## MgHf4InN2 (P-6m2), (11-20) surface, 6.4 Å film
r2SCAN results
density of electronic states g(E) within roughly 0.2 eV on either side of the Fermi level: 0.543 states/eV per atom

## orthorhombic cadmium zinc telluride (CdZn₂Te₃) (Cmc2₁), (100)-oriented surface, thickness t = 19.7 Å
bond-order (force field) results
surface energy per unit area: 0.71 J/m²

## double perovskite Sr₂AlNbO₆, substitutional phosphorus on the oxygen site (P_O), sublattice concentration 1/24
GAM results
total magnetic moment per cell: 1.001 Bohr magnetons
largest single-site spin moment (m_max): 0.325 Bohr magnetons

## cubic calcium lanthanum oxide (CaLa₂O₄) (Fd3̄m), substitutional fluorine on the oxygen site (F_O), sublattice concentration 1/16
HSE06 results
calculated maximum gap around the Fermi energy: 3.994 eV
calculated energy separation between the highest filled and lowest empty states: 1.010 eV
total magnetic moment per cell: 1 Bohr magnetons
largest single-site spin moment (m_max): 0.080 Bohr magnetons

## Ag1 Br1 Cl1, neutral bromine antisite on the chlorine site (Br_Cl) in a sheet, cell size N_atoms = 36
r²SCAN+D3(BJ)-ATM results
remark: doubtful
electron work function: 6.50 eV

## monoclinic Hg1 I1 Sb1 Te1 (Cm), substitutional indium on the mercury site (In_Hg), sublattice concentration 1/6
HSE06 results
remark: doubtful: it includes the strain energy of another functional's geometry
energy of substitution: 0.54 eV

## hexagonal Sb3 Sc10 Te3 (P6̄2m), substitutional indium on the scandium site (In_Sc) (next to 3 Sb, 2 Sc and 3 Te), sublattice concentration 1/20
PET-OMAD-S (machine-learned potential) results
energy of substitution: 1.68 eV

## tetragonal silver tin antimonide (Ag₄SnSb) (P4/mmm), (110)-oriented surface, thickness t = 10.5 Å
PBEsol results
surface energy per unit area: 0.47 J/m²

## monoclinic magnesium beryllium selenide (MgBeSe₂) (Cm), substitutional chlorine on the selenium site (Cl_Se) (next to 1 Be), sublattice concentration 1/24
PBEsol results
energy of substitution: 0.91 eV

## MgZn2SSe2 (Imm2), (100) surface, 9.9 Å film
HSE12 results
conduction band minimum below the vacuum level: 3.14 eV

## hexagonal Sn(0001) surface (P6₃/mmc), 3.8 Å slab, dangling bonds saturated with H
r2SCAN results
ionization potential (IP): 5.06 eV

## monoclinic magnesium boride (MgB₇) (C2/m), substitutional chlorine on the boron site (Cl_B) (site 1 of 5), sublattice concentration 1/56
HSE06 results
calculated maximum gap around the Fermi energy: 0.523 eV
calculated energy separation between the highest filled and lowest empty states: 0.523 eV
expt.: undoped MgB7 (Imma): band gap = 1.9 eV (single crystal, UV-vis spectroscopy)

## monoclinic Mg₃RhZn₈ intermetallic (Cm), neutral zinc-site vacancy (V_Zn) (site 3 of 4), cell size N_atoms = 36
SG4 results
remark: doubtful: a label or description may not fit the structure that was computed
density of electronic states g(E) within roughly 0.4 eV on either side of the Fermi level: 0.274 states/eV per atom

## rhombohedral S2 Sb2 Te1 (R3m), substitutional germanium on the antimony site (Ge_Sb) (next to 3 S and 3 Te), sublattice concentration 1/14
HSE06+D3(BJ) results
remark: doubtful: it includes the strain energy of another functional's geometry
energy of substitution: 0.40 eV

## tetragonal Al1 Co2 Ga1 Mn2 Ti2 (P4̄m2), neutral cobalt antisite on the titanium site (Co_Ti) (site 2 of 2), cell size N_atoms = 32
r²SCAN+rVV10 results
remark: doubtful
density of electronic states g(E) within roughly 0.4 eV on either side of the Fermi level: 0.699 states/eV per atom
spin polarisation in the vicinity of the Fermi level: -28.41 %
total magnetic moment per cell: 36.59 Bohr magnetons
largest single-site spin moment (m_max): 3.607 Bohr magnetons

## SnW2MoS8 (P-6m2), As substituting for S (site 2 of 4), 1 in 24
r²SCAN+D3(BJ) results
cell parameter a: 3.280 Å
unit-cell parameter c: 24.38 Å
avg. dopant–NN distance (3 neighbors): 2.543 Å
ΔV/V (per-atom volumes): -0.438 %

## Ga4AlP3As2 (F222)
r2SCAN results
V/N: 21.2 Å³ per atom

## monoclinic Mo1 S3 Se7 Ta4 (Cm)
rev-vdW-DF2 results
density of electronic states g(E) within roughly 0.4 eV on either side of the Fermi level: 0.549 states/eV per atom

## triclinic P2 Rb2 Se6 Zn1 (P1̄), substitutional chlorine on the selenium site (Cl_Se) (site 5 of 6), sublattice concentration 1/24
PBEsol results
cell parameter a: 7.278 Å
lattice constant b: 7.872 Å
unit-cell parameter c: 12.62 Å
avg. dopant–NN distance (2 neighbors): 2.610 Å
ΔV/V (per-atom volumes): 0.462 %

## Pb2STe (R3m), (11-20) surface, 10.6 Å film
PBEsol results
conduction band minimum below the vacuum level: 3.52 eV

## lanthanum nickel tin phosphide (LaNi₂SnP), (100) thin film, film thickness ~11 Å, plane indexed on the ordered lattice, Ce replacing the outermost La atoms
PBEsol results
mean NN distance: 2.473 Å
thickness d from the bottommost to the topmost atom: 8.939 Å
minimum distance d_min from a substitution site to any atom in the rest of the slab: 2.846 Å

## orthorhombic Br1 Cl1 Co2 Te2 (Pmm2)
r²SCAN+rVV10 results
magnetization M: 0.04 Bohr magnetons per atom

## VIrGa intermetallic, (101̄0) thin film, film thickness ~12 Å, plane indexed on the ordered lattice, Si replacing the outermost Ga atoms
HSE06 results
density of electronic states g(E) within roughly 0.2 eV on either side of the Fermi level: 0.269 states/eV per atom
spin polarisation in the vicinity of the Fermi level: -1.58 %
largest single-site spin moment (m_max): 2.219 Bohr magnetons

## monoclinic Mg₆Pd₅Sn intermetallic (C2/m), neutral nitrogen in an interstitial position (Nᵢ), cell size N_atoms = 24
rev-vdW-DF2 results
density of electronic states g(E) within roughly 0.4 eV on either side of the Fermi level: 0.320 states/eV per atom

## orthorhombic ZrCuGa intermetallic (Pnma), substitutional manganese on the copper site (Mn_Cu), sublattice concentration 1/8
r2SCAN results
energy of substitution: 0.17 eV

## R-phase BiFeO₃, substitutional potassium on the bismuth site (K_Bi), sublattice concentration 1/8
PBEsol results
calculated energy separation between the highest filled and lowest empty states: 0.101 eV

## orthorhombic barium indium germanide (Ba₃In₂Ge₂) (Immm)
r2SCAN results
cell parameter a: 4.519 Å
lattice constant b: 5.171 Å
unit-cell parameter c: 20.77 Å
calculated density: 5.386 g cm⁻³
mean NN distance: 3.110 Å
min. internuclear distance: 2.742 Å

## RhNiCu2 (C2/m)
PBEsol results
remark: without LO-TO splitting
top zone-centre optical mode: 280 cm^-1

## K2VBr6, (111) film, about 12 Å thick (on the ordered crystal's own axes), with Rb for the outermost K
HSE06 results
remark: doubtful
calculated band gap: 1.67 eV

## orthorhombic Nb₅WPtAl intermetallic (Pmm2)
PBEsol results
density of electronic states g(E) within roughly 0.4 eV on either side of the Fermi level: 1.131 states/eV per atom
ΔE_mix vs. Pm3̄ W₆PtAl and Pm3̄ Nb₆PtAl: 14.83 meV atom⁻¹

## cubic rubidium vanadium nitride (RbVN₂) (Fd3̄m), substitutional niobium on the vanadium site (Nb_V), 25% Nb-doped
DSH results
calculated maximum gap around the Fermi energy: 1.758 eV
calculated energy separation between the highest filled and lowest empty states: 1.758 eV

## tetragonal Pt₃Pd₂ intermetallic (I4/mmm)
N12 results
calculated band gap: 0.00 eV